r²SCAN predicts that BaCd₂ [Imma] has an energy of formation of -0.38 eV/atom. r²SCAN predicts that Li3AlGe [R3m] has an energy of formation of -0.25 eV/atom. r²SCAN predicts that CaRu2Ge2 [I4/mmm] has an energy of formation of -0.56 eV/atom. r²SCAN gives NaBaOsH₇ [C222₁] an energy of formation of -0.45 eV/atom. r2SCAN+rVV10 predicts that LaCl [P6₃/mmc] has an energy of formation of -1.96 eV/atom. r2SCAN+rVV10 predicts that Sn₄Bi₃ [R-3m] (no spin) has an energy of formation of 0.08 eV/atom. r²SCAN gives Li2PdZn [Fm-3m] an energy of formation of -0.32 eV/atom. GGA-PBEsol predicts that Pt₈Si [Cmmm] has an energy of formation of -0.23 eV/atom. r2SCAN+rVV10 gives LiSn2Se3 [C2/c] an energy of formation of -0.69 eV/atom. r²SCAN predicts that Sc₄S₅ [I4/m] has an energy of formation of -2.20 eV/atom. r2SCAN+rVV10 gives Ag₂CuAuI₄ [I-4] an energy of formation of -0.12 eV/atom. In experiments on GaN (P63mc), the formation enthalpy is -160 kJ/mol (298 K, thermochemical tables). r2SCAN+rVV10 predicts that rock salt GaN has an energy of formation of -0.27 eV/atom.